First-principles data

[HSE06] HfZrS2Se2 (space group P-3m1): computed largest energy gap near the Fermi level = 0.700 eV, computed E_LUMO − E_HOMO = 0.700 eV
[r2SCAN] Al₃GaO₆ (space group R3, No. 146), neutral missing aluminum atom (V_Al) (site 3 of 3), 70-atom simulation cell: computed largest energy gap near the Fermi level = 5.062 eV, computed E_LUMO − E_HOMO = 0.097 eV [expt.: Al3GaO6 (alloy, R-3c): band gap = 7.88 eV (film, XPS energy-loss onset)]
[PBE] Al₆Ca₄O₁₃ (space group I4̄3m, No. 217), nitrogen dopant on an oxygen site (N_O) (4-fold site), 1-in-26 replacement: computed largest energy gap near the Fermi level = 2.700 eV, computed E_LUMO − E_HOMO = 0.000 eV
[PBE] rock-salt NaBr (space group Fm-3m): computed largest energy gap near the Fermi level = 4.076 eV, computed E_LUMO − E_HOMO = 4.076 eV [expt.: optical gap = 6.7 eV (lowest absorption peak)]
[PBEsol] Al₃GaN₄ (space group P3m1, No. 156), neutral native aluminum interstitial (Alᵢ), 32-atom simulation cell: computed largest energy gap near the Fermi level = 1.313 eV, computed E_LUMO − E_HOMO = 0.000 eV [expt.: Al0.75Ga0.25N (alloy, wurtzite, P63mc): band gap = 5.25 eV (film, 300 K, deep-UV photoluminescence)]
[HSE06] 1:2 ordered perovskite Nb₂MgBa₃O₉, titanium dopant on a niobium site (Ti_Nb), 25% Ti doping (remark: doubtful: the cells may be in different spin or electronic states, so their differences needn't come from the stated change): computed largest energy gap near the Fermi level = 3.863 eV, cell spin magnetic moment = 1 μB, highest spin moment of any atom = 0.164 μB
[r²SCAN0] Mo4SSe3Te4 (space group Pm): computed largest energy gap near the Fermi level = 1.606 eV, computed E_LUMO − E_HOMO = 1.606 eV
[HSE06@PBE] chalcopyrite GaAgSe₂, sulfur dopant on a selenium site (S_Se), 1-in-16 replacement: computed largest energy gap near the Fermi level = 1.136 eV, computed E_LUMO − E_HOMO = 1.136 eV [expt.: undoped GaAgSe2 (I-42d): band gap = 1.8 eV]
[HSE06+D3(BJ)] SnZnSi₂O₇ (space group C2, No. 5): computed largest energy gap near the Fermi level = 4.991 eV, computed E_LUMO − E_HOMO = 4.991 eV
[LDA] AlBNP (space group P3m1, No. 156), neutral hydrogen in an interstitial position (Hᵢ), 36-atom simulation cell (remark: doubtful: the moment doesn't fit the electron count, so bands are partly filled on this k-mesh): computed largest energy gap near the Fermi level = 0.764 eV, computed E_LUMO − E_HOMO = 0.000 eV
[LDA] Sn3GeO8 (space group Pmmm), N substituting for O (site 4 of 4), 1 in 16: computed largest energy gap near the Fermi level = 0.552 eV, computed E_LUMO − E_HOMO = 0.552 eV
[PBEsol] AlGaB₂N₄ (space group P3m1, No. 156): computed largest energy gap near the Fermi level = 3.478 eV, computed E_LUMO − E_HOMO = 3.478 eV